Calculations on O3PY3 (P-1) with LDA yield a theoretical width of the largest electronic gap close to EF of 1.217 eV and a theoretical electronic gap between occupied and empty levels of 1.217 eV.
With HSE, we obtain for ordered Mg0.5Cd0.5GeP2 (I-4) a theoretical width of the largest electronic gap close to EF of 2.184 eV and a theoretical electronic gap between occupied and empty levels of 2.184 eV.
Calculations on ordered GaTe0.5Se0.5 (P63mc) (+0.8% biaxial strain in the (0001) plane) with rev-vdW-DF2 yield a theoretical width of the largest electronic gap close to EF of 0.261 eV and a theoretical electronic gap between occupied and empty levels of 0.261 eV. When GaTe0.5Se0.5 (alloy, monoclinic, C2/m) is measured, the band gap is 1.8 eV (nanostructure, photoluminescence).
Calculations on Ti substituting for Sc in ScInGaN3 (Cc) (1 in 6) with r²SCAN+D3(BJ) yield a theoretical width of the largest electronic gap close to EF of 2.492 eV and a theoretical electronic gap between occupied and empty levels of 0.000 eV.
With RS-DDH, we obtain for Br2ClCs3 (P-3m1) a theoretical width of the largest electronic gap close to EF of 7.423 eV and a theoretical electronic gap between occupied and empty levels of 7.423 eV.
With HSE, we obtain for zincblende magnesium selenide a theoretical width of the largest electronic gap close to EF of 3.667 eV and a theoretical electronic gap between occupied and empty levels of 3.667 eV. In the lab, it shows a band gap of 4.05 eV (zinc blende, 300 K).
Calculations on a neutral nitrogen-site vacancy (v_{N}) in AcN4VZn2 (I-42m) (periodic cell with 32 atoms) with r²SCAN0 (remark: doubtful) yield a theoretical width of the largest electronic gap close to EF of 2.070 eV.
With HSE, we obtain for a neutral oxygen self-interstitial (O_{i}) in potassium difluorophosphate (Pnma) (periodic cell with 24 atoms) a theoretical width of the largest electronic gap close to EF of 6.416 eV and a theoretical electronic gap between occupied and empty levels of 6.416 eV.
Calculations on ordered InTe0.5Se0.5 (P-3m1) with r²SCAN+D4 yield a theoretical width of the largest electronic gap close to EF of 0.630 eV and a theoretical electronic gap between occupied and empty levels of 0.630 eV.
With evGW0@r²SCAN, we obtain for a neutral In-on-Ga antisite in InGaN2 (P-4m2) (32-atom cell) a theoretical width of the largest electronic gap close to EF of 1.016 eV and a theoretical electronic gap between occupied and empty levels of 1.016 eV. Experiment gives In0.5Ga0.5N (alloy, wurtzite, P63mc) a band gap of 1.75 eV (film, 295 K, optical absorption).
Calculations on a neutral gallium antisite on the aluminum site (Ga_{Al}) (site 2 of 2) in ordered Ga0.4Al0.6P (I-4m2) (periodic cell with 50 atoms) with GGA-PBEsol yield a theoretical width of the largest electronic gap close to EF of 1.467 eV and a theoretical electronic gap between occupied and empty levels of 1.467 eV.
Calculations on a neutral selenium antisite on the beryllium site (Se_{Be}) (site 2 of 2) in Be3S2Se2Zn (Cmm2) (periodic cell with 32 atoms) with evGW0@r²SCAN yield a theoretical width of the largest electronic gap close to EF of 2.484 eV and a theoretical electronic gap between occupied and empty levels of 2.484 eV.